{"compound": "BiCl6K2Li", "space_group": "R3, #146", "method": "DFT (r2SCAN)", "volume [Å³/atom]": 27.8}
{"compound": "beryllium hydride (BeH2)", "space_group": "I-42d, #122", "system": "-1.2% strain applied along the [100] axis", "method": "BEEF-vdW", "volume [Å³/atom]": 8.6, "experiment": "unstrained BeH2 (Ibam): volume 8.09 Å³/atom (diffraction)"}
{"compound": "ordered BaGaTa0.5Nb0.5O5", "space_group": "P-1, #2", "system": "+1.2% isotropic strain within the (001) plane", "method": "DFT-PBEsol", "volume [Å³/atom]": 14.5}
{"compound": "orthorhombic nickel germanide", "space_group": "Pnma, #62", "system": "+3% strain applied along the [010] axis", "method": "rev-vdW-DF2", "volume [Å³/atom]": 13.6, "experiment": "unstrained NiGe (Pnma): volume 13.40 Å³/atom (diffraction)"}
{"compound": "CuMoNiTi3", "space_group": "I4/mmm, #139", "system": "+1% isotropic strain within the (110) plane", "method": "DFT (r2SCAN)", "volume [Å³/atom]": 14.6}
{"compound": "AlPt3", "space_group": "I4/mcm, #140", "method": "DFT-PBEsol", "volume [Å³/atom]": 14.5}
{"compound": "HfTe6TiZr", "space_group": "P3m1, #156", "method": "DFT (LDA)", "volume [Å³/atom]": 26.6}
{"compound": "SrAg2O2", "space_group": "I41/amd", "method": "hybrid DFT (HSE06)", "volume [Å³/atom]": 17.0}
{"compound": "AlGaS6Zn3", "space_group": "R3m, #160", "method": "DFT (LDA)", "volume [Å³/atom]": 18.6}
{"compound": "MgO8S2Sr", "space_group": "P-3m1, #164", "method": "DFT-PBEsol", "volume [Å³/atom]": 13.1}
{"compound": "As8Pd3Pt", "space_group": "R-3, #148", "method": "PET-OMAD-S (machine-learned potential)", "volume [Å³/atom]": 17.9}
{"compound": "Ag2B2SeTe3", "space_group": "C2", "method": "DFT (r2SCAN)", "volume [Å³/atom]": 22.9}
{"compound": "LaPtIrP2", "space_group": "I-4m2", "method": "SCAN", "volume [Å³/atom]": 17.6}
{"compound": "PtPd3", "space_group": "Cmmm", "method": "DFT-PBEsol", "volume [Å³/atom]": 14.6}
{"compound": "rhombohedral molybdenum disulfide", "method": "PET-MAD-S 1.6+D3(BJ) (machine-learned potential)", "volume [Å³/atom]": 17.8, "experiment": "volume 17.73 Å³/atom (diffraction)"}
{"compound": "lithium zinc phosphate (LiZnPO4)", "space_group": "I-4, #82", "method": "SevenNet-l3i5+D3(BJ) (machine-learned potential)", "volume [Å³/atom]": 11.9, "experiment": "LiZnPO4 (Cc): volume 12.02 Å³/atom (diffraction)"}